Calculated properties

cubic NiMoSi (F-43m, No. 216) by PBEsol => volume 14 Å³ per atom
orthorhombic B2NP (Cmm2, No. 35), at 4.5 GPa by PBE+D3(BJ) => volume 11 Å³ per atom
orthorhombic FeGe2 (Fmmm, No. 69), +1% biaxial strain in the (001) plane by PBEsol => volume 14 Å³ per atom
tetragonal NiLa2SiO6 (P4/mmm, No. 123), at 9 GPa by PBEsol (remark: not the ground state) => volume 10 Å³ per atom
half-Heusler TiNiSn (F-43m), +2.25% biaxial strain in the (001) plane by SevenNet-0+D3(BJ) (machine-learned potential) => volume 17 Å³ per atom; vs measured: unstrained TiNiSn (F-43m): volume = 17.47 Å³/atom (diffraction)
rhombohedral CrIrK6F12 (R-3m, No. 166), at 2 GPa by PET-OMat-S+D3(BJ) (machine-learned potential) => volume 17 Å³ per atom
D022 Al3Ta by EAM (force field) => volume 17 Å³ per atom; vs measured: volume = 15.75 Å³/atom (293 K, diffraction)
GaP (P-6m2) by PBEsol => volume 17 Å³ per atom; vs measured: GaP (F-43m): volume = 20.24 Å³/atom (diffraction)
AlN, +1.5% biaxial strain in the (0001) plane by r2SCAN+D3(BJ) => volume 11 Å³ per atom; vs measured: unstrained AlN (P63mc): volume = 10.43 Å³/atom (diffraction)
trigonal In4Se3S (P3m1, No. 156) by PBEsol+D3 => volume 27 Å³ per atom
hexagonal MnBaS3 (P6_3/mmc, No. 194), spins alternating (0001) planes by PBE => volume 22 Å³ per atom
cubic Be4TeSe3 (P-43m, No. 215) by PET-OMat-S (machine-learned potential) => volume 19 Å³ per atom